1. Ni2RuSi6 [I4/mmm]: DFT-PBE lattice constant a 3.892 Å, lattice constant c 16.59 Å, density 5.111 g/cm³, mean distance to the nearest neighbour 2.372 Å, shortest distance between two atoms 2.332 Å
2. NiFeB2(010) slab [Pmc2_1], 11.7 Å thick layer: DFT-PBEsol (remark: doubtful) work function 5.2 eV
3. Ti6C5N [C2/m], O-on-C substitution (site 1 of 3), 1-in-15 replacement: DFT-r2SCAN substitution energy -4.0 eV
4. PtIrGeSi [Pmc2_1]: DFT (LDA) (remark: doubtful: it includes the strain energy of another functional's geometry) formation energy -0.6 eV/atom
5. Ge2SiN4 [Pm], neutral Si vacancy (site 2 of 2), 42-atom cell: DFT-PBEsol mean outward shift of the defect site's first shell of neighbours 0.098 Å, largest shift of a host atom 0.205 Å
6. HfZr2Ta3N6 [P-62m]: DFT-PBE formation energy -1.3 eV/atom
7. InGa2AlAs4 [R3m], neutral Ga interstitial, 32-atom cell: DFT-PBE largest shift of a host atom 0.172 Å
8. Ni2Fe5(100) slab [C2/m], 8.2 Å thick layer: DFT-PBEsol mean distance to the nearest neighbour 2.390 Å, distance between the film's outermost nuclei 7.200 Å, shortest distance between two atoms 2.336 Å
9. Heusler InCu2Lu [Fm-3m]: DFT-PBEsol density of states within about 0.4 eV of the Fermi level 0.336 states/eV per atom, Drude plasma energy (mean over directions) 5.280 eV, resistivity times mean free path, ρλ (mean over directions) 13.16 10⁻¹⁶ Ω m²
10. Al4InP3As2 [Cm], neutral Al-on-As antisite defect (site 1 of 2), 30-atom supercell: PBE0 (remark: doubtful: the moment doesn't fit the electron count, so bands are partly filled on this k-mesh) calculated widest gap near the Fermi level 0.292 eV, calculated gap between filled and empty levels 0.000 eV, net spin moment of the cell 1 μB, largest spin moment on one atom 0.085 μB
11. Al3CuPtTi(010) slab [Amm2], 5.5 Å thick layer: DFT-PBEsol work function 4.2 eV
12. BiSbI5Br, isolated sheet: DFT-PBEsol (remark: doubtful) electron affinity 3.9 eV
13. Ni2FeMn [P4/mmm]: SevenNet-l3i5 (machine-learned potential) bulk modulus 149 GPa
14. ordered Mg0.5Zn0.5O [R-3m], neutral missing Mg atom, 32-atom host supercell, chemical potentials taken from the elemental phases: r²SCAN+D3(BJ) (remark: doubtful: it includes the strain energy of another functional's geometry) formation energy 8.5 eV
15. PbSbO2Br [I4mm]: PBE+D3(BJ) calculated widest gap near the Fermi level 1.431 eV, calculated gap between filled and empty levels 1.431 eV; vs experiment: PbSbO2Br (alloy, I4/mmm): band gap 2.67 eV (UV/Vis diffuse reflectance)
16. BiSrBaCl(110) slab [P4/mmm], 6.6 Å thick layer: DFT-HSE06 ionization energy 3.6 eV